Calculated properties

Compound  Space group  Case  Functional  Remark  Result  experiment
K2TiRuF6  Fm-3m  -  r2SCAN  doubtful  largest spin moment on one atom 2.461 μB  -
Pb2MnTeO6  Fm-3m  on the lattice of Ba2MnTeO6  SCAN  -  largest spin moment on one atom 4.528 μB  -
iron metagermanate  Pmma  -  HSE06  -  largest spin moment on one atom 3.556 μB  -
Mn2YBiO6  R3  in the Mg2YBiO6 lattice  HISS  -  largest spin moment on one atom 4.320 μB  -
MgFeF6  R-3  -  r2SCAN  -  largest spin moment on one atom 3.391 μB  -
PbSc2RuO6  R3  -  PBEsol  doubtful: two programs disagree under PBEsol  largest spin moment on one atom 1.156 μB  -
CuSnF6  P-1  -3% uniaxial strain along [010]  r2SCAN+rVV10  -  largest spin moment on one atom 0.816 μB; energy relative to the unstrained cell 1.344 meV/atom; uniaxial stress, positive in tension -1.181 GPa  -
Sr2IrNiO6  Fm-3m  -  rev-vdW-DF2+SOC  -  largest spin moment on one atom 0.002 μB  -
nickel orthosilicate  Fd-3m  ε_biax = +0.8% in the (110) plane  Hartree-Fock  -  largest spin moment on one atom 1.905 μB; energy relative to the unstrained cell 1.628 meV/atom; mean in-plane stress, positive in tension 3.392 GPa  unstrained Ni2SiO4 (Pnma): ordered moment = 2.08 μB (for Ni, 2 K, neutron powder diffraction)
anhydrous copper nitroprusside (FeCuC5N6O)  -  -  PBEsol+U+SOC  -  largest spin moment on one atom 0.716 μB; largest orbital moment on one atom, in size 0.132 μB  -
CaCe2ZrO6  R-3  -  HSE06  -  largest spin moment on one atom 0.973 μB  -
copper metasilicate  Pmma  uniaxial ε_[010] = +3%, ε_⊥ = 0  rVV10  not the ground state  largest spin moment on one atom 0.663 μB; energy relative to the unstrained cell 10.75 meV/atom; uniaxial stress, positive in tension 9.587 GPa  -